Simulation summary

Cs2Li4Br5Cl in I-42m, +3.6% shear strain between [100] and [001]
functional: GGA-PBEsol
remark: without LO-TO splitting
top optical phonon: 377 cm⁻¹

tetragonal ZnCuAu₂ in P4/mmm
functional: DFT-LDA
remark: doubtful
mean Fermi velocity: 11.76 10⁵ m/s

bismuthinite (Bi₂S₃), [010]–[100] shear strain: +1.2%
functional: HSE06+D3
mean distance to the nearest neighbour: 2.626 Å
shortest distance from S to its first shell of neighbours: 2.584 Å
longest distance from S to its first shell of neighbours: 3.032 Å

4H-SiC in P6₃mc, (0001) in-plane biaxial strain of -3.6%
functional: GFN1-xTB (tight binding)
theoretical smallest direct gap: 2.980 eV
experimental value: unstrained SiC (cubic, F-43m): smallest direct gap = 6.0 eV (300 K)

tetragonal LaAg₂Si₂ in P4/mmm
functional: GGA-PBEsol
resistivity times mean free path, ρλ (along c): 9.659 10⁻¹⁶ Ω m²

rhombohedral AlScCu₂O₄ in R3̄m, m/n superlattice, m = 1, n = 1
functional: r²SCAN
volume: 11.4 Å³ per atom

orthorhombic InRh₂NbTa in Cmcm
functional: GGA-PBEsol
theoretical band gap: 0.00 eV

tetragonal TaP in I4₁md, biaxially strained by +1.6% in the (001) plane, cell otherwise fixed
functional: GGA-PBEsol
energy relative to the unstrained cell: 12.93 meV/atom
mean in-plane stress, positive in tension: 8.224 GPa

tetragonal perovskite NbSrO₃ in I4/mcm
functional: r²SCAN
lattice constant a: 5.683 Å
lattice constant c: 8.109 Å
density: 5.795 g/cm³
mean distance to the nearest neighbour: 2.158 Å
shortest distance from Nb to another atom: 2.024 Å

Sr2La2NaLiS2Se4 in Amm2
functional: PET-OMat-S (machine-learned potential)
remark: doubtful: the cell and its end members may not have kept one structure
energy of mixing from SrLaNaSSe2 and SrLaLiSSe2 in the Cmcm structure: 1.182 meV/atom

Sc3AlN4 in I4/mmm, at 2.5 GPa
functional: HSE
volume: 10.6 Å³ per atom

InGa4N3As2 in R3m
functional: r²SCAN
lowest optical phonon at the zone centre (negative if imaginary): 41.63 cm⁻¹

monoclinic ordered In₀.₂₅Al₀.₇₅P₀.₅Sb₀.₅ in Cm, (001) in-plane biaxial strain of -2%
functional: r2SCAN+SOC
energy relative to the unstrained cell: 7.836 meV/atom
mean in-plane stress, positive in tension: -2.473 GPa

Sn3As2SeS5 in P1, -0.5% biaxial strain in the (010) plane
functional: PET-OMAD-S (machine-learned potential)
volume: 24.8 Å³ per atom

LuNbN2 in P63/mmc
functional: PET-MAD-S 1.6 (machine-learned potential)
bulk modulus: 214 GPa

monoclinic AuAsTe₄ in C2/m
functional: GGA-PBEsol
theoretical band gap: 0.00 eV

wurtzite-stannite Cu₂MgSiSe₄, +2.4% strain applied along the [010] axis
functional: r2SCAN+D3(BJ)-ATM
volume: 21.9 Å³ per atom
experimental value: unstrained Cu2MgSiSe4 (Pmn21): volume = 21.98 Å³/atom (293 K, diffraction)

tetragonal MgBa₂S₂I₂ in I4/mmm
functional: r²SCAN
remark: without LO-TO splitting
top optical phonon: 340 cm⁻¹

tetragonal CuLaOTe in P4/nmm
functional: r²SCAN
lowest optical phonon at the zone centre (negative if imaginary): 17.56 cm⁻¹

cubic AlNb₃C in Pm3̄m
functional: PET-OMat-S (machine-learned potential)
remark: without LO-TO splitting
top optical phonon: 650 cm⁻¹

NaK2OCl in P4/mbm
functional: GGA-PBEsol
elastic constant C33: 59.71 GPa
elastic constant C44: 12.70 GPa
Poisson's ratio (Hill average): 0.238
longitudinal speed of sound in a polycrystal: 4.617 km/s
transverse speed of sound in a polycrystal: 2.706 km/s
elastic Debye temperature: 310.6 K

monoclinic SnNi₁₀Sb in C2/m
functional: GGA-PBEsol
longitudinal speed of sound in a polycrystal: 5.576 km/s
transverse speed of sound in a polycrystal: 2.764 km/s
elastic Debye temperature: 406.6 K

B3N2As in P3m1, at 2 GPa
functional: WC
density of states within about 0.2 eV of the Fermi level: 0.083 states/eV per atom

rhombohedral SnAu₃CuSc in R3m
functional: LDA (VWN)
theoretical band gap: 0.00 eV